## ZrAl in P4/mmm, no. 123, +0.8% uniaxial strain along [001]
vdW-DF-C09 results
volume: 19.1 Å³ per atom

## CeZr in R-3m, no. 166, +1.5% biaxial strain in the (0001) plane
SevenNet-0 (machine-learned potential) results
volume: 25.3 Å³ per atom

## titania in P3221, no. 154
rigid-ion Morse (force field) results
volume: 19.2 Å³ per atom
observed: TiO2 (P42/mnm): volume = 10.41 Å³/atom (diffraction)

## HgAgO in F-43m
GGA-PBEsol results
volume: 16.3 Å³ per atom

## ZrCo6Ge6 in P6/mmm, -1.5% biaxial strain in the (0001) plane
GGA-PBE results
volume: 13.0 Å³ per atom
observed: unstrained ZrCo6Ge6 (P6/mmm): volume = 13.32 Å³/atom (diffraction)

## NbWMo2S8 in Pmm2, no. 25
PBE+D3(BJ) results
volume: 17.5 Å³ per atom

## FePt2 in I4/mmm
GGA-PBEsol results
volume: 13.9 Å³ per atom

## Y2HfGeO7 in Cm, no. 8, -0.8% uniaxial strain along [010]
GGA-PBE results
volume: 15.4 Å³ per atom

## Ga4B3P7 in Cm, no. 8, -1.5% uniaxial strain along [001]
GGA-PBE results
volume: 16.3 Å³ per atom

## WMoAl10 in P312, no. 149
GGA-PBE results
volume: 15.5 Å³ per atom

## FeMoAs2 in Pmn21
GGA-PBE results
volume: 15.4 Å³ per atom

## ZrTi3N4 in Pm-3m, no. 221
SevenNet-l3i5 (machine-learned potential) results
volume: 10.4 Å³ per atom